Benchmark for hexagonal BaTiSe3

Band gap. In the lab it is 0.2 eV (polarised FTIR transmission). Calculations give 0.00 eV with vdW-DF-cx, 0.00 eV with r²SCAN, 0.00 eV with PBEsol+DMFT, 0.00 eV with LDA, 0.00 eV with GGA-PBEsol, 0.00 eV with GGA-PBE, 0.00 eV with rev-vdW-DF2, 0.00 eV with LAK, 0.00 eV with WC, 0.00 eV with rMS-RPBEl, 0.00 eV with optPBE-vdW, 0.00 eV with optB88-vdW+SOC, 0.00 eV with HSE06 and 0.00 eV with SCAN.

Lattice constant a. Measurements give 7.054 Å (2H-BaNiO3 type). Calculations give 7.083 Å with r²SCAN.

Lattice constant c. Experiment gives 6.033 Å (2H-BaNiO3 type). Calculations give 6.055 Å with r²SCAN.